Benchmark for BaC2S2O6F6 (C2/c)

Volume
- calculated, r2SCAN+rVV10: 13.63 Å³/atom
- lab: 14.97 Å³/atom (diffraction)